Calculated properties

When Al7P4As2Sb in Cm is calculated with SevenNet-l3i5 (machine-learned potential), the mean atomic volume is 23 Å³ per atom.
We ran PBE on ordered CdSe0.5Te0.5 in P3m1 and found that its mean atomic volume is 33 Å³ per atom.
When scandium monotelluride in P63/mmc is calculated with r2SCAN, the mean atomic volume is 26 Å³ per atom. In the lab, it shows a volume of 24.71 Å³/atom (293 K, diffraction).
We ran PBE on Ru2PtNi in P4/mmm and found that its mean atomic volume is 14 Å³ per atom.
When tetragonal tungsten(VI) oxide in P4/ncc is calculated with SevenNet-0 (machine-learned potential), the mean atomic volume is 14 Å³ per atom. In the lab, it shows a volume of 13.74 Å³/atom (diffraction).
We ran r2SCAN on antifluorite magnesium germanide and found that its mean atomic volume is 21 Å³ per atom.
When ditungsten boride in I4/mcm is calculated with PBE, the mean atomic volume is 12 Å³ per atom. In the lab, it shows a volume of 12.26 Å³/atom (diffraction).
When tin(IV) nitride in I-43d is calculated with PET-MAD-S 1.6 (machine-learned potential), the mean atomic volume is 15 Å³ per atom.
When Sc3B5N8 in P3m1 is calculated with PBE+D3(BJ), the mean atomic volume is 10 Å³ per atom.
When ordered Ge1.5Si1.5N4 in Pm (biaxially strained by +0.75% in the (100) plane) is calculated with PET-MAD-S 1.6 (machine-learned potential), the mean atomic volume is 11 Å³ per atom.
We ran r2SCAN on NaBiHf2O6 in P4/mmm (at 10 gigapascals) and found that its mean atomic volume is 13 Å³ per atom.
When ordered In0.5Ga1.5O3 in R32 is calculated with GFN1-xTB (tight binding), the mean atomic volume is 11 Å³ per atom.
We ran PBEsol on ordered Hf0.25Ti0.75O2 in Cmmm (biaxially strained by +1% in the (001) plane) and found that its mean atomic volume is 11 Å³ per atom.
We ran PBE on FeNi2 in Fmmm and found that its mean atomic volume is 11 Å³ per atom.
When Ga8Te3Se3S2 in Pm is calculated with PBE+D3(BJ), the mean atomic volume is 26 Å³ per atom.
When PtPdAu2 in P2/m (+1.5% uniaxial strain along [100]) is calculated with PET-MAD-S 1.6 (machine-learned potential), the mean atomic volume is 16 Å³ per atom.
When rutile stannic oxide in P42/mnm is calculated with vdW-DF, the mean atomic volume is 13 Å³ per atom. As measured, it has a volume of 11.91 Å³/atom (diffraction).
We ran MACE-MPA-0 (machine-learned potential) on PbSi5C5Sn in P3m1 and found that its mean atomic volume is 14 Å³ per atom.
When AlB3As4 in P-43m is calculated with PBEsol, the mean atomic volume is 16 Å³ per atom.
When Ni2TlS2 in I4/mmm is calculated with rev-vdW-DF2, the mean atomic volume is 18 Å³ per atom. Measurements on it find a volume of 18.36 Å³/atom (diffraction).
When HgCdSb in F-43m is calculated with LDA, the mean atomic volume is 26 Å³ per atom.
We ran PET-OMat-S (machine-learned potential) on InB4N4P in R3m and found that its mean atomic volume is 9 Å³ per atom.
When lanthanum lutetium oxide in P3m1 is calculated with PBEsol, the mean atomic volume is 14 Å³ per atom.
When gallium(II) sulfide in R-3m is calculated with vdW-DF-cx, the mean atomic volume is 22 Å³ per atom. Measurements on GaS (P63/mmc) find a volume of 21.57 Å³/atom (diffraction).
We ran PBEsol on silver indium telluride in R3m and found that its mean atomic volume is 27 Å³ per atom. Experimentally, AgInTe2 (I-42d) has a volume of 33.02 Å³/atom (diffraction).
We ran PBEsol on InAlAsSb in Pmm2 and found that its mean atomic volume is 29 Å³ per atom.
We ran PET-OMat-S (machine-learned potential) on NiAu7 in Fm-3m and found that its mean atomic volume is 17 Å³ per atom.
When Pb3ZnSnS5 in I4mm is calculated with PBEsol, the mean atomic volume is 24 Å³ per atom.
When Mg5ZnO6 in P31m (biaxially strained by +1% in the (10-10) plane) is calculated with r2SCAN, the mean atomic volume is 12 Å³ per atom.
We ran PBEsol on body-centered cubic molybdenum and found that its mean atomic volume is 15 Å³ per atom. In the lab, it shows a volume of 15.58 Å³/atom (diffraction).
When zircon-type calcium chromate is calculated with PET-OMat-S (machine-learned potential), the mean atomic volume is 14 Å³ per atom. In the lab, it shows a volume of 13.89 Å³/atom (diffraction).
We ran PBE+D3 on NaBiSe2 in Imma and found that its mean atomic volume is 26 Å³ per atom.